First-principles data

SrAcCrO₄ (space group I4mm) by r2SCAN+U → mean atomic volume 14 Å3/atom
Ba₂CaCu₃O₆ (space group P4/mmm) by r²SCAN → mean atomic volume 15 Å3/atom
FeNi₉Sn₂ (space group P4/mmm) by r²SCAN → mean atomic volume 12 Å3/atom
NaTlTiO₃ (space group C2/c) by r²SCAN → mean atomic volume 15 Å3/atom
Zr₄NiC₃ (space group P6₃/mmc) by r²SCAN → mean atomic volume 14 Å3/atom
C₂₄H₃₀Ho₂O₁₈P₆ (space group P1̄) by r2SCAN+rVV10 → mean atomic volume 10 Å3/atom
Er₅Pt₂Bi (space group I4/mcm) by r²SCAN → mean atomic volume 25 Å3/atom
K3InW2O9 (space group P-3m1) by r²SCAN → mean atomic volume 13 Å3/atom
La₂MnGe₄ (space group Amm2) by r²SCAN → mean atomic volume 23 Å3/atom
Cs₂Ge₂S₅ (space group C2/c) by r2SCAN+rVV10 → mean atomic volume 31 Å3/atom; vs experiment: volume 31.46 Å³/atom (294 K, diffraction)
CsCuPdF₅ (space group Imma) by r²SCAN → mean atomic volume 17 Å3/atom
Mg5Rh2Au (space group Pbam) by r²SCAN → mean atomic volume 17 Å3/atom
Ti₃Ir₂Zn₃ (space group P6̄2m) by r²SCAN → mean atomic volume 16 Å3/atom
Ta2Nb4Mo (space group P-1) by r²SCAN → mean atomic volume 18 Å3/atom
CaRh6In5 (space group Cmmm) by r²SCAN → mean atomic volume 17 Å3/atom
MoAs₂ (space group C2/m) by r²SCAN → mean atomic volume 17 Å3/atom; vs experiment: MoAs2 (C2): volume 16.77 Å³/atom (diffraction)
Pu₂F₅ (space group C2/c) by r2SCAN+U → mean atomic volume 15 Å3/atom
MgZn₄Al₂ (space group I4/mmm) by r²SCAN → mean atomic volume 16 Å3/atom
HgTl (space group Pm3̄m) by r²SCAN → mean atomic volume 28 Å3/atom; vs experiment: volume 25.64 Å³/atom (diffraction)
CuZn8 (space group I4/mmm) by r²SCAN → mean atomic volume 14 Å3/atom
BaReCl₆ (space group R3̄) by r2SCAN+rVV10 → mean atomic volume 28 Å3/atom
Ca5As3H (space group P63/mcm) by r²SCAN → mean atomic volume 23 Å3/atom
LaCu₆Au₆ (space group Immm) by r²SCAN → mean atomic volume 16 Å3/atom
AgMg₂WO₆ (space group P2₁/c) by r²SCAN → mean atomic volume 11 Å3/atom
CuPdO₂ (space group Pmna) by r²SCAN → mean atomic volume 12 Å3/atom
Ba6Ge2NF (space group P21/c) by r2SCAN+rVV10 → mean atomic volume 32 Å3/atom
Yb₂O₂Te (space group P3̄m1) by r²SCAN → mean atomic volume 19 Å3/atom
Co₂Ni₃Rh₂ (space group C2/m) by r²SCAN → mean atomic volume 12 Å3/atom
Cu₅Si (space group Cm) by r²SCAN → mean atomic volume 12 Å3/atom
Th₂S₃ (space group Pnma) by r²SCAN → mean atomic volume 23 Å3/atom; vs experiment: volume 23.61 Å³/atom (diffraction)
Bi₅O₇(NO₃) (space group P2₁/c) by r²SCAN → mean atomic volume 17 Å3/atom; vs experiment: volume 16.52 Å³/atom (210 K, diffraction)
Ca₃Pd₃Sn (space group Cmcm) by r²SCAN → mean atomic volume 23 Å3/atom